DFT results

compound  symmetry  theory  formation enthalpy [eV/atom]  expt.
Al₂ZnAu₂  No. 59  r²SCAN  -0.36  -
RuB2-type OsB₂  -  r²SCAN  -0.23  -
Al₁₀Si₂O₁₉  No. 6  r²SCAN  -3.17  -
InRhNi₂Sc₄  No. 166  r²SCAN  -0.58  -
Al₂NiNb₃N  No. 227  r²SCAN  -0.83  -
Ca4AuSnN2  Amm2  r²SCAN  -0.88  -
AgIrLa₄  No. 216  r²SCAN  -0.44  -
MnHgI₂  No. 166  r2SCAN+U+rVV10  -0.55  -
RhNi₂Zr₂  No. 127  r²SCAN  -0.55  -
SnV₃C  No. 63  r²SCAN  -0.34  -
CrB-type AlZr  No. 63  r²SCAN  -0.52  formation enthalpy = -106 kJ/mol, or -0.5493 eV/atom (Knudsen effusion)
Sn₃SrCl₈  No. 221  r2SCAN+rVV10  -1.59  -
BiSnY₄N  No. 63  r2SCAN+rVV10  -1.18  -
Sr5V2N6  C2/c  r²SCAN  -1.18  -
Bi₂PbS₄  No. 62  r2SCAN+rVV10  -0.52  -
ScAg5Zn6  Immm  r²SCAN  -0.08  -
PtLa₆Se₂S₃  No. 12  r2SCAN+rVV10  -2.17  -
V₃BaK₂F₁₂  No. 12  r2SCAN+U  -3.33  -
Bi4CoFe3O12  P1  r2SCAN+U  -1.46  -
ZrAuRbTe₃  No. 11  r2SCAN+rVV10  -0.92  -
PrCsP₄O₁₂  No. 4  r²SCAN  -2.65  -
Li2SnI6  P-31m  r2SCAN+rVV10  -0.82  -
KGeH₃  No. 11  r²SCAN  -0.18  -
AlIn₂La₆  No. 189  r²SCAN  -0.42  -